crystal	symmetry	system	theory	remark	result	experiment
ScTaO4	P-4m2	-	revTPSS	-	theoretical bandgap 2.61 eV	-
Ba3In2O6	I4/mmm, no. 139	ε_biax = -2.4% in the (100) plane	GGA-PBEsol	-	volume per atom 16.9 Å³/atom	unstrained Ba3In2O6 (I4/mmm): volume 17.29 Å³/atom (diffraction)
NbO4W	P-6m2, no. 187	ε_biax = -1% in the (0001) plane	PBE+D3(BJ)	-	lattice parameter a 2.863 angstrom; unit-cell edge length c 9.899 angstrom; ρ 8.051 g/cm^3; ⟨dNN⟩ 2.050 angstrom; shortest center-to-vertex distance in the W coordination polyhedron 2.053 angstrom; longest center-to-vertex distance in the W coordination polyhedron 2.053 angstrom	-
Mo2SeTe3	P3m1, no. 156	uniaxial strain ∥ [11-20]: +1%	PET-MAD-S 1.6+D3(BJ) (machine-learned potential)	-	energy difference ΔE with respect to the unstrained lattice 1.021 meV/atom; stress along the uniaxial loading direction (positive for tension) 1.327 GPa	-
Si3C	R3m	-	GGA-PBEsol	-	lowest zone-center optical phonon frequency (negative if imaginary) 132.3 1/cm	-
As2Ga2ScTa	F222, no. 22	ε_biax = +1.5% in the (100) plane	GGA-PBEsol	-	N(E) within ~0.2 eV of EF 0.414 states/eV per atom; energy difference ΔE with respect to the unstrained lattice 5.876 meV/atom; average in-plane stress (σxx + σyy)/2 (tensile > 0) 3.725 GPa	-
Ge5SiSn2	P3m1, no. 156	(0001) plane strained biaxially by -2.4%, remaining dimensions unchanged	PBE0	-	theoretical bandgap 0.00 eV	-
AlInN3Sc	P3m1, no. 156	uniaxial strain ∥ [11-20]: +0.75%	r²SCAN	-	reciprocal of the direction-averaged inverse hole effective mass 0.831 m_e; energy difference ΔE with respect to the unstrained lattice 0.620 meV/atom; stress along the uniaxial loading direction (positive for tension) 2.433 GPa	-
HfMo2N4W	P3m1, no. 156	-	MACE-MPA-0 (machine-learned potential)	-	enthalpy of formation -0.54 eV atom⁻¹	-
Ge2O6Ti	C2, no. 5	ε_biax = +2.25% in the (001) plane	GGA-PBEsol	-	longest center-to-vertex distance in the Ti coordination polyhedron 1.809 angstrom; strain perpendicular to the (001) plane -0.763 %	-
HgO3Pb	R32, no. 155	ε_biax = -1% in the (0001) plane	r²SCAN	doubtful	N(E) within ~0.2 eV of EF 0.094 states/eV per atom	-
SnSSe	R3m	+0.8% uniaxial strain along [1-100]	GGA-PBEsol	-	lattice parameter a 7.541 angstrom; unit-cell edge length c 18.30 angstrom; ρ 5.108 g/cm^3; ⟨dNN⟩ 2.621 angstrom; shortest center-to-vertex distance in the Sn coordination polyhedron 2.574 angstrom; longest center-to-vertex distance in the Sn coordination polyhedron 2.714 angstrom	-
Li2NbO6Ta	R-3, no. 148	-	SevenNet-l3i5 (machine-learned potential)	-	isotropic shear modulus μ (Hill approximation) 85.05 GPa; Young's modulus E in the Hill approximation 211.6 GPa; C11 244.7 GPa; C12 58.94 GPa; C13 97.71 GPa; C33 244.4 GPa	-
pyrite-type cobalt ditelluride	-	-	SevenNet-0 (machine-learned potential)	-	volume per atom 21.1 Å³/atom	CoTe2 (Pnnm): volume 21.60 Å³/atom (diffraction)
WMoSTe3	P3m1	-2.4% biaxial strain in the (0001) plane	r²SCAN	doubtful	reciprocal of the direction-averaged inverse hole effective mass 0.683 m_e	-
N6Ta5V	P-62m, no. 189	-	r²SCAN	-	N(E) within ~0.4 eV of EF 0.140 states/eV per atom	-
collapsed tetragonal LaFe2As2	I4/mmm	-	AM05	-	enthalpy of formation -0.65 eV atom⁻¹	-
CuOsCa2O6	Fm-3m	-	MACE-MPA-0 (machine-learned potential)	without LO-TO splitting	maximum zone-center phonon frequency (no LO-TO splitting) 720 1/cm	-
Al2CuIrNi2	P-4m2, no. 115	-	GGA-PBEsol	-	ρ 7.939 g/cm^3; ⟨dNN⟩ 2.430 angstrom; lattice parameter a 4.145 angstrom; unit-cell edge length c 5.201 angstrom; average of the 10 shortest interatomic distances from the Ir site 2.495 angstrom	-
Pb3Se2Te	P-3m1, no. 164	ε_biax = +0.75% in the (0001) plane	r²SCAN	-	theoretical minimum direct band gap 0.826 eV	-
BrClLiNa	R3m, no. 160	P = 1.5 GPa	GGA-PBE	-	volume per atom 20.9 Å³/atom	-
GaSn	Aem2, no. 39	-	revPBE	-	N(E) within ~0.2 eV of EF 0.425 states/eV per atom	-
C5Si4Sn	R3m, no. 160	-	PET-OMat-S (machine-learned potential)	-	lowest zone-center optical phonon frequency (negative if imaginary) 103.5 1/cm	-
Hf5Sr	P2/m, no. 10	uniaxial strain ∥ [010]: +0.75%	DFT-LDA	-	N(E) within ~0.2 eV of EF 1.260 states/eV per atom	-
BeNaSb	P63/mmc, no. 194	-	PBEsol+D3	-	lowest zone-center optical phonon frequency (negative if imaginary) 53.16 1/cm	-
Cu11Ni	P-6m2, no. 187	-	GGA-PBE	-	enthalpy of formation 0.02 eV atom⁻¹	-
AgCoCu4	R-3m, no. 166	-	r²SCAN	-	N(E) within ~0.2 eV of EF 0.338 states/eV per atom; spin polarization near EF -16.50 %; maximum spin magnetic moment on a single atom 1.914 Bohr magnetons	-
Hf3Co5B2	P4/mbm	-	GGA-PBE	-	maximum spin magnetic moment on a single atom 0.000 Bohr magnetons	-
HfMgO6Zn3	R3m, no. 160	-	SevenNet-l3i5 (machine-learned potential)	-	isotropic shear modulus μ (Hill approximation) 48.23 GPa; Young's modulus E in the Hill approximation 129.3 GPa; C11 223.2 GPa; C12 126.4 GPa; C13 92.79 GPa; C33 167.8 GPa	-
MgO2Zn	P3m1, no. 156	-	rigid-ion Morse (force field)	-	isotropic shear modulus μ (Hill approximation) 34.33 GPa; Young's modulus E in the Hill approximation 94.85 GPa; energy relative to the R3m phase -21.87 meV/atom	-
InN5Sc4	R-3m, no. 166	ε_biax = +2% in the (0001) plane	WC	-	average electron effective mass 0.38 m_e	-
Hf5Nb3	Pm	at 15 GPa	DFT-LDA	-	longest center-to-vertex distance in the Hf coordination polyhedron 3.056 angstrom; (V − V0)/V0 -9.057 %	-